Simulation summary

compound	space group	system	theory	magnetic moment [μ_B/atom]	experiment
hcp Co	P63/mmc	-0.8% biaxial strain in the (0001) plane	DFT (PBE)	1.58	unstrained Co (P63/mmc): saturation moment per atom 1.7 μB (0 K)
MoReS4	-	two-dimensional structure, at the lattice parameters of ReMoSe4	r2SCAN meta-GGA	0.10	-
PbFeRu2	Fm-3m	-	r2SCAN meta-GGA	1.12	-
NiMgB3O7	Cmme	-	r2SCAN meta-GGA	0.08	-
CrPdO2	C2/m	+3% [010] uniaxial strain, lateral dimensions fixed	revPBE	0.00	-
Mn4SeTe3	P-6m2	-	DFT (PBE)	0.00	-
Sn6Cr6Gd	Cmmm	-	PBE+U	0.12	-
PdCo	R-3m	uniaxially strained by -1.5% along [0001]	DFT-LDA	1.06	unstrained PdCo (alloy, Fm-3m): saturation moment per atom 1.165 μB (magnetic induction)
Ru3Si	Fm-3m	-	DFT (PBE)	0.44	-
Al4Ni4CoMn	P4mm	biaxially strained by +3% in the (001) plane	DFT (PBE)	0.47	-
Fe2CoO4	F-43m	-	rSCAN	1.39	Fe2CoO4 (spinel, Fd-3m): saturation moment per atom 0.529 μB (0 K)
VAlO3	R-3	-1.5% biaxial strain in the (0001) plane	optB86b-vdW	0.40	-